Computed values

1. YScInAl (P4mm): SevenNet-0 (machine-learned potential) (remark: without LO-TO splitting) maximum zone-center phonon frequency (no LO-TO splitting) 194 cm^-1
2. rubidium hexafluorobromate (RbBrF₆) (R3̄m), biaxial ε_∥ = +1.5%, (101̄0) plane: r2SCAN (remark: without LO-TO splitting) maximum zone-center phonon frequency (no LO-TO splitting) 562 cm^-1 [experiment: unstrained RbBrF6 (R-3): highest zone-centre phonon 564 cm⁻¹ (powder, Raman spectroscopy at room temperature)]
3. Au₄Cu₃ (I4/mmm): r2SCAN (remark: without LO-TO splitting) maximum zone-center phonon frequency (no LO-TO splitting) 209 cm^-1
4. Hg₃Zn₃SeTe₅ (P3m1), under an applied pressure of 1.5 GPa: MACE-MPA-0 (machine-learned potential) (remark: without LO-TO splitting) maximum zone-center phonon frequency (no LO-TO splitting) 208 cm^-1
5. XA-type Mn₂FeAl: HSE06 (remark: doubtful; without LO-TO splitting) maximum zone-center phonon frequency (no LO-TO splitting) 277 cm^-1
6. Mg₅ZnS₂Se₂Te₂ (P1): PET-OMAD-S (machine-learned potential) (remark: without LO-TO splitting) maximum zone-center phonon frequency (no LO-TO splitting) 333 cm^-1
7. silver phosphide (Ag₃P) (Pmmn): r2SCAN (remark: without LO-TO splitting) maximum zone-center phonon frequency (no LO-TO splitting) 189 cm^-1
8. HfTiRh₆ (P4/mmm): PET-OMat-S (machine-learned potential) (remark: without LO-TO splitting) maximum zone-center phonon frequency (no LO-TO splitting) 217 cm^-1
9. Mg₂BiN (R3̄m): HSE06 (remark: without LO-TO splitting) maximum zone-center phonon frequency (no LO-TO splitting) 464 cm^-1
10. Mg₂SnGeN₄ (Pmn2₁), uniaxial strain ∥ [100]: -1%: PBEsol (remark: without LO-TO splitting) maximum zone-center phonon frequency (no LO-TO splitting) 715 cm^-1
11. Zn₄SSe₂Te (R3m): PET-OMat-S (machine-learned potential) (remark: without LO-TO splitting) maximum zone-center phonon frequency (no LO-TO splitting) 291 cm^-1
12. Cs3SO4Br (P-43m): HSE06 (remark: without LO-TO splitting) maximum zone-center phonon frequency (no LO-TO splitting) 1077 cm^-1
13. NiAl₄Pb (P4/mmm): LDA (remark: without LO-TO splitting) maximum zone-center phonon frequency (no LO-TO splitting) 332 cm^-1
14. SrHfP₂O₈ (C2/m): PBEsol (remark: without LO-TO splitting) maximum zone-center phonon frequency (no LO-TO splitting) 1185 cm^-1
15. Mn₂Ge₃S₂Se₃ (R3m), under an applied pressure of 0.5 GPa: PET-OMat-S (machine-learned potential) (remark: without LO-TO splitting) maximum zone-center phonon frequency (no LO-TO splitting) 233 cm^-1
16. Al₂B₆N₅P₃ (P3m1): PBEsol (remark: without LO-TO splitting) maximum zone-center phonon frequency (no LO-TO splitting) 1092 cm^-1
17. Ga₂AlB₂N₅ (R3m): PBEsol (remark: without LO-TO splitting) maximum zone-center phonon frequency (no LO-TO splitting) 1165 cm^-1
18. SeO2 (Pmc21): HSE06+D3 (remark: without LO-TO splitting) maximum zone-center phonon frequency (no LO-TO splitting) 961 cm^-1
19. CoC2N2S2 (C2/m), at 2 GPa: r2SCAN+rVV10 (remark: without LO-TO splitting) maximum zone-center phonon frequency (no LO-TO splitting) 2183 cm^-1
20. TaAuNi₂ (I4/mmm): MACE-MPA-0 (machine-learned potential) (remark: without LO-TO splitting) maximum zone-center phonon frequency (no LO-TO splitting) 203 cm^-1
21. rock-salt SnTe (Fm-3m), -0.75% uniaxial strain along [001]: PET-MAD-S 1.6 (machine-learned potential) (remark: without LO-TO splitting) maximum zone-center phonon frequency (no LO-TO splitting) 24 cm^-1 [experiment: unstrained SnTe (rock salt, Fm-3m): zone-centre TO phonon 3.2 meV (4 K)]
22. CuAl₂AsS₂ (I4̄m2), same cell size and shape as CuGa₂AsS₂: PBEsol (remark: without LO-TO splitting) maximum zone-center phonon frequency (no LO-TO splitting) 443 cm^-1
23. CrAlH₆ (R3̄): HSE12s (remark: without LO-TO splitting) maximum zone-center phonon frequency (no LO-TO splitting) 2088 cm^-1
24. AtBr₃ (Cmc2₁), same cell size and shape as AtCl₃: PET-MAD-S 1.6+D3(BJ) (machine-learned potential) (remark: without LO-TO splitting) maximum zone-center phonon frequency (no LO-TO splitting) 216 cm^-1
25. Cs₂SrF₄ (I4/mmm), biaxial ε_∥ = +1%, (001) plane: PBEsol (remark: without LO-TO splitting) maximum zone-center phonon frequency (no LO-TO splitting) 336 cm^-1
26. Ni₅AuSn₆ (R3̄): r2SCAN (remark: without LO-TO splitting) maximum zone-center phonon frequency (no LO-TO splitting) 253 cm^-1
27. MgLaCu₂P₂ (P3̄m1): r2SCAN (remark: without LO-TO splitting) maximum zone-center phonon frequency (no LO-TO splitting) 309 cm^-1
28. Ag₂CuAsTe₄ (I4̄): r2SCAN (remark: without LO-TO splitting) maximum zone-center phonon frequency (no LO-TO splitting) 195 cm^-1
29. Be₂Mg₂Se₃Te (R3m), +2% [11̄00] uniaxial strain, lateral dimensions fixed: PBEsol (remark: without LO-TO splitting) maximum zone-center phonon frequency (no LO-TO splitting) 538 cm^-1
30. YTi₂N₃ (P3̄m1): PET-OMat-S (machine-learned potential) (remark: without LO-TO splitting) maximum zone-center phonon frequency (no LO-TO splitting) 556 cm^-1
31. LaOsSi3 (I4mm), -1% biaxial strain in the (001) plane: HSE06 (remark: without LO-TO splitting) maximum zone-center phonon frequency (no LO-TO splitting) 414 cm^-1
32. MoRh (P4/mmm): MACE-MPA-0 (machine-learned potential) (remark: without LO-TO splitting) maximum zone-center phonon frequency (no LO-TO splitting) 175 cm^-1